DFT results

| Formula | Symmetry | Case | experimental value | Method | Remark | Result |
|---|---|---|---|---|---|---|
| InGaAl3Sb5 | Cm | (010) surface, 8.8 Å film | - | HSE03 | - | theoretical smallest direct gap 1.162 eV |
| NbSe2I2 | C2/m | sheet, 1 layer | - | HSE06+D3 | - | theoretical smallest direct gap 2.113 eV |
| SnTeS4 | C2/m | sheet, 1 layer | - | r²SCAN+D3(BJ) | - | theoretical smallest direct gap 1.280 eV |
| Ag2HgSiSe3Te | Cm | (010) surface, 8.3 Å film | - | HISS+SOC | - | theoretical smallest direct gap 2.380 eV |
| Na₂InGaSe₄ | I-4, tetragonal | (100) surface, thickness t = 10.1 Å | - | HSE | - | theoretical smallest direct gap 2.509 eV |
| GaAlN2 | Pca21 | - | - | WC | - | theoretical smallest direct gap 3.040 eV |
| Ta₂WMoO₁₁ | R3m, rhombohedral | freestanding sheet, 2 ML | - | rVV10 | - | theoretical smallest direct gap 2.726 eV |
| Sr₂VN₃ | C2/c, monoclinic | (001) surface, thickness t = 18.3 Å | - | HSE | - | theoretical smallest direct gap 2.677 eV |
| Ag₂GeSbS₄ | Pmn2₁, orthorhombic | (110) surface, thickness t = 10.3 Å | - | HISS | - | theoretical smallest direct gap 2.685 eV |
| TlO3Cl | R3m | - | - | HSEsol | - | theoretical smallest direct gap 5.549 eV |
| LiInSi2O6 | C2/c | (001) surface, 10.1 Å film | - | GGA-PBEsol | - | theoretical smallest direct gap 1.649 eV |
| K₂CdO₂ | Pbcn, orthorhombic | (010) surface, thickness t = 6.1 Å | - | HISS | doubtful: the cells may differ in a second way, such as a distortion that only some of them made, so their differences needn't come from the stated change | theoretical smallest direct gap 2.073 eV |
| ZrGeO₄ | P2₁/c, monoclinic | (010) surface, thickness t = 4.7 Å | - | HSE | - | theoretical smallest direct gap 4.580 eV |
| MgZn₂SSe₂ | I-4m2, tetragonal | (100) surface, thickness t = 6.0 Å | - | HSE | - | theoretical smallest direct gap 3.157 eV |
| Cd4Se3Te | R3m | (11-20) surface, 8.7 Å film | - | HISS | - | theoretical smallest direct gap 2.439 eV |
| InGaSe₂ | Pmma, orthorhombic | freestanding sheet, 2 ML | - | HSE12s | - | theoretical smallest direct gap 2.152 eV |
| BeZn₃S₂Se₂ | R3m, rhombohedral | (11-20) surface, thickness t = 5.7 Å | - | SG4 | - | theoretical smallest direct gap 2.349 eV |
| MgPb2SnSe4 | C2/m | (010) surface, 4.2 Å film | - | HSE12 | - | theoretical smallest direct gap 2.765 eV |
| CoPS | P21/c | - | - | HSE | - | theoretical smallest direct gap 1.824 eV |
| Ga₃AlAs₃Sb | R3m, rhombohedral | (11-20) surface, thickness t = 8.2 Å | - | HSEsol | - | theoretical smallest direct gap 1.838 eV |
| In₂GaP₂Sb | Cm, monoclinic | (010) surface, thickness t = 8.4 Å | - | HSE12s | - | theoretical smallest direct gap 1.737 eV |
| Hf₂SnSSe₅ | Cm, monoclinic | freestanding sheet, 2 ML | - | SCAN+rVV10 | - | theoretical smallest direct gap 0.991 eV |
| HgTl₂SnI₄ | C2/m, monoclinic | - | - | r²SCAN | - | theoretical smallest direct gap 1.922 eV |
| Cs₃NaTe₄ | Immm, orthorhombic | - | - | r²SCAN | - | theoretical smallest direct gap 0.988 eV |
| Rb2MgCl2I2 | I4/mmm | - | - | WC | - | theoretical smallest direct gap 3.469 eV |
| Ca₂Au₂PSb | P3m1, trigonal | (11-20) surface, thickness t = 8.9 Å | - | rev-vdW-DF2 | - | theoretical smallest direct gap 0.639 eV |
| Ca₂AlBiO₆ | P2₁/c, monoclinic | (010) surface, thickness t = 5.6 Å | - | HSE | - | theoretical smallest direct gap 2.639 eV |
| CdZnS₂ | Pmc2₁, orthorhombic | - | - | GGA-PBEsol | - | theoretical smallest direct gap 1.451 eV |
| Te2Se | R3m | sheet, 2 layers | - | HSEsol | - | theoretical smallest direct gap 0.948 eV; hole mass (harmonic mean over directions) 0.748 m_e |
| MgHgZnS₃ | Imm2, orthorhombic | - | - | HSE | - | theoretical smallest direct gap 2.276 eV |
| famatinite-type InGa₃N₄ | - | (100) surface, thickness t = 4.6 Å | InGa3N4 (alloy, P63mc): band gap 2.55 eV (film, 105 nm, 295 K, optical transmission) | HSE | - | theoretical smallest direct gap 1.411 eV |
| FrSnTe₃ | P-1, triclinic | (001) surface, thickness t = 7.1 Å | - | r²SCAN+D3(BJ)-ATM | - | theoretical smallest direct gap 0.639 eV |